Computed values

MnRhSnTi [F-43m], neutral point defect Rh_Mn, 32-atom cell
functional: DFT (PBEsol)
remark: doubtful
total spin moment per cell: 0.076 μ_B
maximum site-projected spin moment: 0.214 μ_B

Co5Al3Ga3 [Imm2]
functional: DFT (r2SCAN)
mean nearest-neighbour (NN) distance of aluminum for a coordination number of 12: 2.606 angstrom

Ag₃GeS₄ [Pmn2₁], (010)-oriented surface, 13.6 Å film
functional: DFT (PBEsol)
work function Φ: 5.84 eV

Cd₃Te₇Zn₄ [R3m]
functional: DFT (PBEsol)
K0: 45 GPa

CN₄Na₄Si [C2/m]
functional: DFT (r2SCAN)
remark: doubtful
mh* (harmonic average over directions): 2.285 m_e

ordered Ba₀.₅Sr₀.₅CdCr₂O₈ [P-4m2]
functional: hybrid DFT (HSE06)
theoretical bandgap energy: 3.72 eV

Mg8AuAl2 [Immm]
functional: DFT (PBEsol)
formation energy: -0.11 eV per atom

Sc2ZnO4 [Fd-3m]
functional: SevenNet-l3i5 (machine-learned potential)
K0: 144 GPa

BiLaO₃ [R-3], (10-11)-oriented surface, 10.2 Å film
functional: HSE03
ionisation energy: 6.19 eV

CaAgF4 [C2/c], neutral F interstitial, 24-atom cell, from the pure elements
functional: SevenNet-0 (machine-learned potential)
remark: doubtful
ΔEf: -0.61 eV

In₂IrLa [Cmcm], (010)-oriented surface, 5.1 Å film
functional: DFT (r2SCAN)
γ_surf: 0.97 J/m²

NiAs-type MgSe, (11-20)-oriented surface, 11.5 Å film
functional: BEEF-vdW
EA: 4.01 eV

CuO₂Rb [Cmcm], (100)-oriented surface, 7.3 Å film
functional: vdW-DF3-opt2
remark: doubtful: it includes the strain energy of another functional's geometry
γ_surf: 0.34 J/m²

BiGa₂Sb [P-4m2], neutral point defect Ga_Sb, 32-atom cell, from the pure elements
functional: r²SCAN+D3(BJ)
remark: doubtful: it includes the strain energy of another functional's geometry
ΔEf: 0.75 eV

Ni3In [Pm-3m]
functional: DFT (PBEsol)
cell parameter a: 3.683 angstrom
crystallographic density Dx: 9.671 g cm⁻³
mean nearest-neighbour (NN) spacing: 2.604 angstrom
mean nearest-neighbour (NN) distance of nickel for a coordination number of 12: 2.604 angstrom
experimental value: a = 3.75 Å (powder)

YScSb [P4/nmm]
functional: DFT (PBEsol)
volume: 24.7 Å^3/atom

HfCoAl2 [P4/mmm]
functional: hybrid DFT (HSE06)
DOS within ~0.4 eV of EF: 0.394 states/eV per atom
spin polarisation in the vicinity of the Fermi level: -24.25 %
maximum site-projected spin moment: 1.366 μ_B

rock-salt CdS, point defect Pd_Cd, 1 in 27
functional: DFT (r2SCAN)
cell parameter a: 5.454 angstrom
mean dopant–neighbour distance over the 6 closest atoms: 2.631 angstrom
relative change in volume per atom: 0.011 %

MgCd2HgS4 [I-42m], P substituting for S, 1 in 16
functional: r²SCAN+D3(BJ)-ATM
remark: doubtful: it includes the strain energy of another functional's geometry
substitutional energy: 2.69 eV

Bi₈O₈STe₃ [P4/mmm]
functional: MACE-MPA-0 (machine-learned potential)
polycrystalline shear modulus in the Voigt-Reuss-Hill approximation: 17.35 GPa
Young's modulus E in the Hill approximation: 48.78 GPa
highest Γ-point phonon frequency of the simulation cell: 462.2 1/cm
energy relative to the composition-weighted average of Bi₂O₂S and Bi₂O₂Te in their Pnnm forms: 15.59 meV atom⁻¹
Voigt-Reuss-Hill Poisson ratio ν_VRH: 0.406

FePd₃ [I4/mmm], neutral point defect V_Pd (site 1 of 3), 32-atom cell, Pd-rich
functional: hybrid DFT (HSE06)
remark: doubtful: it includes the strain energy of another functional's geometry
ΔEf: 1.62 eV

BeCd₂S₄Zn [R3m], (11-20)-oriented surface, 3.8 Å film
functional: PET-OMat-S (machine-learned potential)
γ_surf: 0.19 J/m²

ordered Ta₀.₃₇₅Nb₀.₆₂₅Co [Cm]
functional: r²SCAN+rVV10
remark: doubtful: it includes the strain energy of another functional's geometry
formation energy: -0.09 eV per atom

BaPdZn2 [R3m], (11-20) surface, 4.4 Å film
functional: DFT (r2SCAN)
mean nearest-neighbour (NN) spacing: 2.671 angstrom
extent of the slab's atomic coordinates along the surface normal: 2.841 angstrom
smallest interatomic separation: 2.457 angstrom